First-principles data

AlGaIn2O6 in P-6m2, at 4 GPa by r2SCAN meta-GGA -> lowest optical phonon at the zone centre (negative if imaginary) 92.97 cm⁻¹
cubic perovskite strontium titanate by r2SCAN meta-GGA -> calculated smallest direct gap 2.626 eV [expt.: smallest direct gap 3.75 eV (perovskite, ellipsometry)]
Ta2VMoS8 in Pmm2 by PBE+D3(BJ) -> volume 17.9 Å³/atom
V2O5 (vanadium pentoxide) in Cmmm by DFT (PBE) -> volume 11.7 Å³/atom [expt.: V2O5 (Pmmn): volume 12.80 Å³/atom (292 K, diffraction)]
O6Pb2SnTi in Pmm2 by r2SCAN meta-GGA (remark: doubtful: it includes the strain energy of another functional's geometry) -> formation energy -2.09 eV/atom
marcasite iron disulfide, -1% biaxial strain in the (001) plane by r2SCAN meta-GGA (remark: without LO-TO splitting) -> highest zone-center phonon 471 cm-1 [expt.: unstrained FeS2 (Pnnm): highest zone-centre phonon 455 cm⁻¹ (Raman scattering)]
GePb9Sn6 in R3m by r2SCAN+rVV10 (remark: doubtful: it includes the strain energy of another functional's geometry) -> formation energy 0.20 eV/atom
Mg2CdZn5O8 in Cm, +1% biaxial strain in the (001) plane by DFT (PBEsol) -> volume 12.5 Å³/atom
Co3Nb in Pm-3m, on the lattice of NbZn3 by DFT (PBEsol) -> mean distance to the nearest neighbour 2.742 Å, mean distance from the Co site to its 12 nearest neighbours 2.742 Å
tetragonal rutile tin dioxide, started as Pnnm by DFT (PBE) -> bulk modulus 172 GPa [expt.: bulk modulus 212.3 GPa (single crystal, 298 K, ultrasonic pulse superposition)]
Al3AsP2 in Pmm2 by r2SCAN meta-GGA -> formation energy -0.71 eV/atom
VSSe, sheet by r2SCAN meta-GGA -> ionization potential 5.96 eV
CoMnNi6 in P4/mmm, +1.6% biaxial strain in the (001) plane by DFT (PBEsol) -> lattice constant a 3.542 Å, lattice constant c 6.879 Å, density 8.965 g/cm³, mean distance to the nearest neighbour 2.455 Å, shortest distance from Co to its first shell of neighbours 2.440 Å, longest distance from Co to its first shell of neighbours 2.505 Å
InGaS2, sheet, +1.5% uniaxial strain in its plane, at right angles to a shortest lattice vector by PBE0@PBE (remark: doubtful) -> electron affinity 3.60 eV
ZnLi in Pm-3m by WC -> calculated band gap 0.00 eV
AlGaInSb3 in Imm2, -1% uniaxial strain along [001] by PBE+D3 -> volume 31.6 Å³/atom
OSe2Y2, two-dimensional (2D) nanosheet by DFT (PBE) -> ionization potential 4.67 eV
GaIn3S2Se2 in R3m, +2.4% biaxial strain in the (0001) plane by r2SCAN+D3(BJ) -> calculated smallest direct gap 0.541 eV
Al2BaHfO6 in R3 by DFT (PBEsol) -> electron effective mass 0.40 m_e
VRuSi in F-43m by vdW-DF2 (remark: doubtful: it includes the strain energy of another functional's geometry) -> formation energy -0.16 eV/atom
BeMg2O3 in Imm2 by MACE-MPA-0 (machine-learned potential) -> volume 10.4 Å³/atom
Al2B2N3Sb in P3m1 by DFT (PBEsol) -> lattice constant a 3.119 Å, lattice constant c 10.52 Å, density 4.483 g/cm³, mean distance to the nearest neighbour 1.736 Å, shortest distance from Al to its first shell of neighbours 1.891 Å, longest distance from Al to its first shell of neighbours 1.901 Å
N2NbTa in P-6m2, +1.5% biaxial strain in the (0001) plane by DFT (PBE) -> volume 11.0 Å³/atom
Cd2Mg3O5 in I-4m2 by DFT (PBEsol) (remark: doubtful) -> lattice constant c 23.85 Å
Li2NO2P in Cmc21, +2% biaxial strain in the (010) plane by DFT (PBEsol) -> energy relative to the unstrained cell 4.246 meV/atom, mean in-plane stress, positive in tension 3.904 GPa
Y2Se3, sheet by GLLB-SC -> calculated band gap 3.83 eV
B2CoFe in Pmn21, +3% uniaxial strain along [010], other dimensions held by DFT (PBEsol) -> calculated band gap 0.00 eV
F12Fe3Na4Zn in Im-3m by PBE+U -> volume 13.8 Å³/atom
AlGa3N4 in P-43m, +1% biaxial strain in the (110) plane by DFT-LDA -> volume 11.0 Å³/atom
HfRu3 in Pm-3m by SCAN -> density of states within about 0.2 eV of the Fermi level 1.062 states/eV per atom, mean Fermi velocity 4.862 10⁵ m/s, largest spin moment on one atom 0.001 μB
Br2Cl3F3 in Cm, +2.25% biaxial strain in the (001) plane, other dimensions held by PBE+D3(BJ) -> hole mass (harmonic mean over directions) 3.759 m_e, energy relative to the unstrained cell 0.516 meV/atom, mean in-plane stress, positive in tension 0.382 GPa
beta-AlGaO3 in C2/m, -3% uniaxial strain along [010] by PBE0@PBE -> calculated smallest direct gap 5.956 eV [expt.: AlGaO3 (alloy, R-3c): band gap 6.45 eV (film, XPS energy-loss onset)]